Calculated properties

rhombohedral Mg12NdFe12Ag4 (#160)
functional: PBE
volume: 17 Å3/atom

trigonal NbMo2CrN4 (#164)
functional: PBE
volume: 10 Å3/atom

trigonal Cd2SSe (#156)
functional: PET-MAD-S 1.6 (machine-learned potential)
volume: 27 Å3/atom

hexagonal PdCo5 (#187), under biaxial strain of +2.4% in the (11-20) plane
functional: MEAM (force field)
volume: 12 Å3/atom

Cr2Tl (I4/mmm), -1.5% biaxial strain in the (001) plane
functional: PET-MAD-S 1.6 (machine-learned potential)
volume: 15 Å3/atom

VRuSi (F-43m)
functional: WC
volume: 15 Å3/atom

AlSb
functional: r2SCAN+D3(BJ)-ATM+SOC
volume: 29 Å3/atom
lab value: volume = 28.86 Å³/atom (diffraction)

monoclinic Mo3Ru3P2 (#6)
functional: PET-OMat-S (machine-learned potential)
volume: 14 Å3/atom

TiTaNi4 (F-43m)
functional: EAM (force field)
volume: 13 Å3/atom

hexagonal Ta2NbP3 (#174)
functional: PET-OMat-S (machine-learned potential)
volume: 18 Å3/atom

FeNi3B2 (Fmm2)
functional: PBEsol
remark: not the ground state
volume: 9 Å3/atom

trigonal CaGe2 (#164)
functional: PET-OMAD-S (machine-learned potential)
volume: 22 Å3/atom

ScFe3Mn3Sn6 (P6mm), +0.75% biaxial strain in the (0001) plane
functional: PBE
volume: 18 Å3/atom

L10 PdZn (#123), uniaxial strain ε = +1.6% along [001]
functional: r2SCAN
volume: 14 Å3/atom
lab value: unstrained PdZn (P4/mmm): volume = 14.06 Å³/atom (diffraction)

ZnSe
functional: RPBE
volume: 24 Å3/atom
lab value: volume = 22.76 Å³/atom (diffraction)

klockmannite CuSe, under biaxial strain of -2.4% in the (0001) plane
functional: LDA
volume: 18 Å3/atom
lab value: unstrained CuSe (P63/mmc): volume = 19.31 Å³/atom (diffraction)

CdScInO4 (R3m), +1.5% uniaxial strain along [0001]
functional: PBE
volume: 14 Å3/atom

Ba2TiSnO6 (Fm-3m), at 8 GPa
functional: optB88-vdW
volume: 13 Å3/atom

rhombohedral CrNbCN (#160)
functional: PBEsol
volume: 10 Å3/atom

tetragonal KLaZr2O6 (#123)
functional: LDA
volume: 13 Å3/atom

spinel Ge3N4
functional: PET-MAD-S 1.6+D3(BJ) (machine-learned potential)
volume: 10 Å3/atom

hexagonal LaZn5 (#191), under biaxial strain of -2.4% in the (0001) plane
functional: PBEsol
volume: 17 Å3/atom
lab value: unstrained LaZn5 (P6/mmm): volume = 18.36 Å³/atom (296 K, diffraction)

Al2B3N5 (C2)
functional: PBEsol
volume: 8 Å3/atom

Ru
functional: PW91
volume: 14 Å3/atom
lab value: volume = 13.55 Å³/atom (diffraction)